Simulation summary

NiCoZr2 (No. 11) | PBEsol+DMFT | largest lasting moment of a d shell in the paramagnet 0.066 μB | largest instantaneous moment of a d shell 1.424 μB | mass enhancement of the quasiparticles 1.100
COS (No. 160) | HSE06+D3 (remark: without LO-TO splitting) | top optical phonon 2103 cm-1; vs experiment: COS (R3m): highest zone-centre phonon 2004 cm⁻¹ (film, 65 K, infrared transmission at normal incidence)
HgCs2Se2 (No. 139) | PBEsol | static permittivity 6.4
tungstenite (WS2) (No. 194), under an applied pressure of 4 GPa | r2SCAN+rVV10 | volume 16.9 Å³/atom; vs experiment: WS2 (P63/mmc) at ambient pressure: volume 17.68 Å³/atom (diffraction)
LiYSe2 (R-3m) | PET-OMAD-S (machine-learned potential) | volume 22.2 Å³/atom
GaN (No. 160), constrained to the AlN lattice | HSE06 | theoretical smallest direct gap 3.767 eV; vs experiment: unstrained GaN (2H, P63mc): band gap 3.44 eV (direct)
FeMnCa4N4 (No. 8) | HSE06 (remark: not the ground state) | largest spin moment on one atom 2.676 μB
In4As3Bi (No. 38) | GFN1-xTB (tight binding) | volume 31.4 Å³/atom